Calculated properties

With r²SCAN+SOC, we obtain for Lu2Ti2O7 [C2/m] (-1.5% uniaxial strain along [001]) a volume per atom of 14 Å^3/atom. Calculations on Hg4ZnSe2Te3 [Imm2] with SOGGA yield a volume per atom of 30 Å^3/atom. With LAK, we obtain for TlLiMg3O4 [Cm] a volume per atom of 13 Å^3/atom. Calculations on CaRhNi [Imma] with r²SCAN yield a volume per atom of 16 Å^3/atom. Calculations on Li6InSn [P-6m2] with AM05 yield a volume per atom of 19 Å^3/atom. With PET-OMAD-S+D3(BJ) (machine-learned potential), we obtain for rh-In2O3 (-0.75% biaxial strain in the (11-20) plane) a volume per atom of 12 Å^3/atom. In experiments on unstrained In2O3 (R-3c), the volume is 12.61 Å³/atom (diffraction). With PET-MAD-S 1.6 (machine-learned potential), we obtain for Ti2V2CN3 [Pm] a volume per atom of 9 Å^3/atom. With r²SCAN, we obtain for CoCu2Sn2 [P3m1] (at 16 GPa) a volume per atom of 15 Å^3/atom.